First-principles data

Task: estimate the PBEsol result for lanthanum yttrium indium oxide (LaYIn$_{2}$O$_{6}$) (P3m1).
Answer: computed smallest valence-to-conduction band gap at the same k-point 1.659 eV

Task: estimate the HSE06@PBE result for a 2D form of ordered Sn$_{0.5}$Ge$_{0.5}$SSe.
Answer: computed smallest valence-to-conduction band gap at the same k-point 0.980 eV

Measurements on MnNi3 (Pm-3m) find a saturation moment per atom of 1.1 μB (Cu3Au type, 0 K, ordered state).
Task: estimate the AM05 result for L12 MnNi$_{3}$ (Pm$\bar{3}$m).
Answer: net magnetic moment μ 1.13 μ_B/atom

Q: What does MACE-MPA-0 (machine-learned potential) give for intermetallic TiNbAl$_{2}$ (Cmmm)?
A: The volume is 16.5 Å3/atom.

Task: estimate the SevenNet-0 (machine-learned potential) result for bismuth indium gallium sulfide (BiIn$_{2}$GaS$_{6}$) (R3).
Answer: lowest optical-branch frequency at the BZ center (negative for an imaginary mode) 41.97 cm-1

Task: estimate the LDA (VWN) result for ordered Mg$_{0.5}$Zn$_{0.5}$O (R$\bar{3}$m) (remark: doubtful: it includes the strain energy of another functional's geometry).
Answer: energy difference ΔE relative to Cmmm (form 1) -47.51 meV per atom

Q: What does PBE+SOC give for cubic RbCdF3 (Pm-3m) (+0.75% shear strain between [001] and [110])?
A: The strain energy is 0.072 meV per atom and the stress in shear is 0.163 GPa.

Q: What does TPSS give for Fe2CoNi (P4/mmm)?
A: The density of states N(E) averaged over approximately E$_{F}$ ± 0.2 eV is 1.135 states/eV per atom, the mean Fermi speed is 2.453 10⁵ m/s, the DOS spin polarization near E$_{F}$ is -75.35 % and the maximum atom-resolved spin moment is 2.707 Bohr magnetons.

Q: What does PBEsol give for ordered ScGa$_{0.5}$Al$_{0.5}$O$_{3}$ (P$\bar{6}$m2) (-1.6% uniaxial strain along [0001])?
A: The harmonic average of the effective mass of holes over crystal directions is 1.075 mₑ, the strain energy is 1.896 meV per atom and the uniaxial tensile stress (negative in compression) is -3.295 GPa.

Measurements on NaSbO3 (R-3) find a volume of 12.92 Å³/atom (diffraction).
Q: What does PBE give for NaSbO$_{3}$ (P4/mbm)?
A: The volume is 11.9 Å3/atom.

As measured, unstrained Ag2O (cubic, Pn-3m) has a density of 7.14 g/cm³ (289.65 K).
Task: estimate the PBEsol result for cubic Ag$_{2}$O (-1.6% biaxial strain in the (110) plane).
Answer: volumetric mass density 7.399 g/cm3, average nearest-neighbor distance 2.037 angstrom, minimum distance from Ag to its nearest neighbors 2.036 angstrom, maximum distance from Ag to its first-shell neighbors 2.040 angstrom and ε$_{⊥}$ (normal to the (110) plane) 3.233 %

Q: What does HSE06@PBE give for a 2D form of molybdenum telluride (MoTe$_{2}$)?
A: The computed smallest valence-to-conduction band gap at the same k-point is 1.749 eV.

Q: What does PBEsol give for hafnium oxide (HfO$_{2}$) (P4$_{2}$/mnm) (on the lattice of IrO2)?
A: The average nearest-neighbor distance is 1.940 angstrom and the mean distance d$_{avg}$ of the 6 nearest atoms from the Hf site is 1.977 angstrom.

Q: What does PBEsol give for Sn2SiGe3 (Imm2) (+0.5% biaxial strain in the (001) plane)?
A: The volume is 26.2 Å3/atom.

Q: What does PBEsol give for a 2D form of thallium selenide (Tl$_{2}$Se)?
A: The E$_{vac}$ − E$_{VBM}$ is 4.35 eV.

Q: What does r2SCAN give for Al$_{3}$N$_{2}$As (P3m1)?
A: The density of states N(E) averaged over approximately E$_{F}$ ± 0.2 eV is 0.160 states/eV per atom.

Task: estimate the rVV10 result for molybdenum titanium selenide (MoTi$_{2}$Se$_{6}$) (C2/m).
Answer: density of states N(E) averaged over approximately E$_{F}$ ± 0.2 eV 0.642 states/eV per atom

Measurements on unstrained MoGe2 (β, I4/mmm) find a = 3.313, c = 8.195 Å (X-ray diffraction). Measurements on unstrained MoGe2 (β, MoSi2 type, I4/mmm) find a density of 8.91 g/cm³ (X-ray).
Q: What does PBEsol give for β-MoGe$_{2}$ (I4/mmm) (+1% biaxial strain in the (001) plane)?
A: The cell length a is 3.332 angstrom, the c-axis lattice parameter is 8.154 angstrom, the volumetric mass density is 8.851 g/cm3, the average nearest-neighbor distance is 2.664 angstrom, the minimum distance from Mo to its nearest neighbors is 2.702 angstrom and the maximum distance from Mo to its first-shell neighbors is 2.754 angstrom.

Q: What does LDA give for scandium gallium oxide (ScGaO$_{3}$) (Cm) (on the lattice of InGaO3)?
A: The computed smallest valence-to-conduction band gap at the same k-point is 2.767 eV.

Task: estimate the SevenNet-0 (machine-learned potential) result for In$_{6}$P$_{5}$As (P$\bar{4}$m2).
Answer: bulk modulus 56 GPa

Task: estimate the r2SCAN result for GeBi$_{2}$Se$_{2}$Te$_{2}$ (Pmm2) (remark: doubtful: it includes the strain energy of another functional's geometry).
Answer: E$_{form}$ -0.14 eV/atom

Task: estimate the PET-OMat-S (machine-learned potential) result for ordered Ga$_{0.75}$Al$_{0.25}$As$_{0.75}$Sb$_{0.25}$ (Cm) (-0.8% uniaxial strain along [001]).
Answer: volume 25.1 Å3/atom

Q: What does PBEsol give for Fe2Co4InAl (R-3m) (+1.2% biaxial strain in the (0001) plane) (remark: doubtful)?
A: The density of states N(E) averaged over approximately E$_{F}$ ± 0.2 eV is 0.291 states/eV per atom and the DOS spin polarization near E$_{F}$ is 47.78 %.

Q: What does PET-MAD-S 1.6 (machine-learned potential) give for intermetallic Hf$_{2}$ZrAl (Pmm2)?
A: The volume is 21.0 Å3/atom.

Q: What does PBEsol give for a 2D form of YSnSbTe$_{4}$ (remark: doubtful)?
A: The E$_{vac}$ − E$_{VBM}$ is 5.83 eV.

Task: estimate the PBEsol result for ordered Ge$_{0.5}$Si$_{0.5}$O$_{2}$ (Pc).
Answer: cell length a 5.034 angstrom, b 7.060 angstrom, c-axis lattice parameter 5.151 angstrom, volumetric mass density 2.989 g/cm3, average nearest-neighbor distance 1.666 angstrom and cell angle beta (conventional cell) 90.53 deg

Task: estimate the PBEsol result for InGaAlP3 (P3m1).
Answer: volume 21.9 Å3/atom

Task: estimate the PBEsol result for ScNbO4 (P-4m2) (at 12 GPa).
Answer: cell length a 3.432 angstrom, c-axis lattice parameter 5.009 angstrom, volumetric mass density 5.682 g/cm3, average nearest-neighbor distance 1.993 angstrom, minimum distance from Nb to its nearest neighbors 1.963 angstrom and maximum distance from Nb to its first-shell neighbors 1.963 angstrom

Task: estimate the PBEsol result for indium gallium zinc oxide (InGaZnO$_{4}$) (R3m).
Answer: volume 11.6 Å3/atom

Task: estimate the PBEsol result for ordered Hf$_{0.5}$Zr$_{0.5}$O$_{2}$ (I4$_{1}$/a) (-1.2% uniaxial strain along [001]).
Answer: cell length a 5.055 angstrom, c-axis lattice parameter 10.18 angstrom, volumetric mass density 8.518 g/cm3, average nearest-neighbor distance 2.065 angstrom, minimum distance from Zr to its nearest neighbors 2.082 angstrom and maximum distance from Zr to its first-shell neighbors 2.082 angstrom

Task: estimate the r2SCAN result for GaCuSSe (P3m1) (+1.5% uniaxial strain along [0001]).
Answer: volume 20.7 Å3/atom

Q: What does PET-OMat-S (machine-learned potential) give for V$_{5}$B$_{2}$Si T2 phase (+0.8% biaxial strain in the (100) plane)?
A: The strain energy is 2.133 meV per atom and the mean in-plane normal stress in the tension-positive convention is 3.814 GPa.